Calculated properties

Formula; Space group; measured; Method; Volume [Å³/atom]
zinc-blende aluminium arsenide; F-43m, #216; volume 22.67 Å³/atom (diffraction); GFN1-xTB (tight binding); 21.7